DFT results

At the GLLB-SC level, InGa$_{2}$P$_{3}$ (space group Imm2) shows a theoretical smallest direct gap of 2.288 eV.
According to HSE, ordered Zr$_{0.5}$Ti$_{0.5}$O$_{2}$ (space group C2/m) has a theoretical smallest direct gap of 4.487 eV. When Zr0.5Ti0.5O2 (alloy, Pbcn) is measured, the band gap is 3.65 eV (diffuse reflectance at room temperature).
According to GGA-PBEsol, the (010) surface of HfTiO4 (space group P21/m) (7.3 Å film) has a theoretical smallest direct gap of 3.500 eV.
According to HSE06@PBE, a (001)-oriented surface of stolzite (PbWO$_{4}$) (slab thickness = 8.7 Å) has a theoretical smallest direct gap of 4.309 eV. When bulk PbWO4 (scheelite, I41/a) is measured, the band gap is 3.9 eV.
According to LDA, a (110)-oriented surface of cubic CdS (space group F$\bar{4}$3m) (slab thickness = 12.5 Å) has a theoretical smallest direct gap of 1.330 eV. Experimentally, bulk CdS (zincblende, F-43m) has a band gap of 2.53 eV (0 K, direct).
At the GGA-PBE level, a (010)-oriented surface of BaSeO$_{3}$ (space group P2$_{1}$/m) (slab thickness = 8.5 Å) shows a theoretical smallest direct gap of 3.607 eV.
At the LDA level, a (010)-oriented surface of In$_{3}$PAsSb (space group Cm) (slab thickness = 6.5 Å) shows a theoretical smallest direct gap of 0.829 eV.
At the GGA-PBEsol level, a (11$\bar{2}$0)-oriented surface of In$_{2}$NAs (space group P3m1) (slab thickness = 7.7 Å) shows a theoretical smallest direct gap of 0.489 eV.
According to HSE06@PBE, hexagonal La$_{2}$O$_{3}$ (space group P$\bar{3}$m1) has a theoretical smallest direct gap of 5.816 eV. In experiments on La2O3 (C-form, Ia-3), the optical gap is 5.6 eV (film, onset of strong absorption, UV absorption edge).
According to GGA-PBEsol, a two-dimensional crystal of SnGeH (outermost H replaced by Br) (remark: doubtful: the gap is so narrow that the bands may be crossed or inverted) has a theoretical smallest direct gap of 0.128 eV.
At the HSE06@PBE level, a two-dimensional crystal of GeS$_{2}$ (space group P4$_{2}$/nmc) (2L) shows a theoretical smallest direct gap of 2.583 eV.
According to HSE06@PBE, a (001)-oriented surface of orthorhombic Ag$_{2}$SO$_{4}$ (slab thickness = 15.3 Å) has a theoretical smallest direct gap of 2.923 eV.
According to WC, a (110)-oriented surface of TiRuTe (space group F$\bar{4}$3m) (slab thickness = 6.4 Å) (remark: doubtful: the gap is so narrow that the bands may be crossed or inverted) has a theoretical smallest direct gap of 0.099 eV.
According to HSE, ZrSnS$_{4}$ (space group P2/m) has a theoretical smallest direct gap of 1.295 eV.
At the HSE06@PBE level, ordered Sn$_{0.5}$Ge$_{0.5}$S$_{0.25}$Se$_{0.75}$ (space group Pm) shows a theoretical smallest direct gap of 1.313 eV.
According to r²SCAN+D3(BJ), a two-dimensional crystal of InTe (space group R3m) (3L) has a theoretical smallest direct gap of 1.254 eV. Measurements on InTe (P63/mmc) find a band gap of 1.8 eV (film, 2 layers, scanning tunnelling spectroscopy).